Calculated properties

Mo$_{5}$B$_{2}$Si (T2), at 2.5 GPa
functional: PET-MAD-S 1.6 (machine-learned potential)
atomic volume: 12.5 A^3/atom
experimental value: Mo5B2Si (I4/mcm) at ambient pressure: volume 12.46 Å³/atom (diffraction)

fluorite-type cobalt disilicide, +2.4% biaxial strain in the (001) plane
functional: PW91
atomic volume: 13.1 A^3/atom
experimental value: unstrained CoSi2 (Fm-3m): volume 12.87 Å³/atom (diffraction)

elemental silver [Im$\bar{3}$m, cubic]
functional: PET-OMat-S (machine-learned potential)
atomic volume: 17.9 A^3/atom
experimental value: Ag (Fm-3m): volume 16.87 Å³/atom (diffraction)

gallium(III) arsenide [R$\bar{3}$m, rhombohedral]
functional: GGA-PBE
atomic volume: 24.4 A^3/atom
experimental value: GaAs (F-43m): volume 22.59 Å³/atom (diffraction)

TiTa2Nb2Ru5 [P4/mmm], at 2.5 GPa
functional: r²SCAN
atomic volume: 15.4 A^3/atom

Si$_{2}$CGe [P3m1, trigonal], -0.5% biaxial strain in the (0001) plane
functional: PET-OMat-S (machine-learned potential)
atomic volume: 15.3 A^3/atom

PbCoKO$_{4}$ [Pnma, orthorhombic]
functional: PBE+U
atomic volume: 17.7 A^3/atom

NiK$_{3}$O$_{3}$ [C2/m, monoclinic]
functional: PBE+U
atomic volume: 18.1 A^3/atom

ordered Ga$_{0.5}$Al$_{0.5}$As [Pmc2$_{1}$, orthorhombic]
functional: GGA-PBEsol
atomic volume: 22.8 A^3/atom

Al$_{2}$GaScN$_{4}$ [P3m1, trigonal], P3m1 order with 40% unlike pairs
functional: AM05
atomic volume: 11.6 A^3/atom

L12 Cu$_{3}$Pt
functional: r²SCAN
atomic volume: 12.6 A^3/atom

HfGeTi$_{2}$O$_{8}$ [P2, monoclinic], +1.2% biaxial strain in the (001) plane
functional: GGA-PBEsol
atomic volume: 11.9 A^3/atom

ordered Sc$_{0.5}$Al$_{0.5}$N [C2/m, monoclinic], +1.6% biaxial strain in the (010) plane
functional: GGA-PBE
atomic volume: 10.4 A^3/atom

ReMoW$_{2}$S$_{8}$ [Imm2, orthorhombic]
functional: optB88-vdW
atomic volume: 18.4 A^3/atom

B2 PdTi [Pm$\bar{3}$m, cubic]
functional: MACE-MPA-0 (machine-learned potential)
atomic volume: 16.2 A^3/atom
experimental value: volume 16.08 Å³/atom (diffraction)

Al$_{3}$PAs$_{2}$ [I$\bar{4}$m2, tetragonal]
functional: GFN1-xTB (tight binding)
atomic volume: 21.5 A^3/atom